Calculated properties

vdW-DF2 run on MgCd2Zn3Te6 (Pmm2), neutral Cd-on-Te antisite (site 3 of 6), 24-atom cell finished: calculated largest gap near E_F = 0.565 eV, calculated energy separation between the highest filled and lowest empty states = 0.000 eV
DD-RSH-CAM run on RbAuS₂O₈ (P1̄, triclinic), neutral native Au interstitial, cell size N_atoms = 36 (remark: doubtful) finished: calculated largest gap near E_F = 4.722 eV
TASK run on Li₃SbNi₂O₆ (C2/m, monoclinic) finished: calculated largest gap near E_F = 2.655 eV, calculated energy separation between the highest filled and lowest empty states = 2.655 eV
DD-r2SCANH run on delafossite YCuO2 (R-3m), Hf substituting for Cu, 1 in 7 finished: calculated largest gap near E_F = 2.043 eV, calculated energy separation between the highest filled and lowest empty states = 2.043 eV, total spin moment per cell = 1 μ_B, maximum site-projected spin moment = 0.223 μ_B; vs observed: undoped YCuO2 (phase not stated): optical gap = 3.5 eV
r2SCAN0 run on MgCd₃Zn₂O₆ (Cm, monoclinic) finished: calculated largest gap near E_F = 2.824 eV, calculated energy separation between the highest filled and lowest empty states = 2.824 eV
DD-r2SCANH run on Rb₂VMnF₆ (Fm3̄m, cubic) finished: calculated largest gap near E_F = 5.336 eV, calculated energy separation between the highest filled and lowest empty states = 5.336 eV, maximum site-projected spin moment = 4.670 μ_B
SG4 run on strontium stannate (SrSnO₃) (Imma, orthorhombic) finished: calculated largest gap near E_F = 1.863 eV, calculated energy separation between the highest filled and lowest empty states = 1.863 eV; vs observed: SrSnO3 (Pnma): band gap = 3.88 eV (powder, optical absorption edge)
HISS+SOC run on CsKZnSn (P2₁/m, monoclinic) finished: calculated largest gap near E_F = 0.591 eV, calculated energy separation between the highest filled and lowest empty states = 0.591 eV
HISS run on Ga₅AlPSb₅ (P1, triclinic), As substitutional on Sb (site 5 of 5), 1 out of 10 finished: calculated largest gap near E_F = 0.745 eV, calculated energy separation between the highest filled and lowest empty states = 0.745 eV
DFT-LDA run on Sn₂Ge₂STe₃ (Pm, monoclinic), neutral vacant Te site (next to 1 Ge and 2 Sn), cell size N_atoms = 32 finished: calculated largest gap near E_F = 0.567 eV, calculated energy separation between the highest filled and lowest empty states = 0.567 eV
HSE run on In₄AlSb₅ (F222, orthorhombic), Mg substitutional on In (site 2 of 2), 1 out of 12 finished: calculated largest gap near E_F = 0.696 eV, calculated energy separation between the highest filled and lowest empty states = 0.000 eV
r2SCAN+D3(BJ) run on gamma-Y2Si2O7 (P21/c), Cd substituting for Y, 1 in 8 (remark: doubtful: the cell isn't fully relaxed) finished: calculated largest gap near E_F = 5.047 eV, calculated energy separation between the highest filled and lowest empty states = 0.000 eV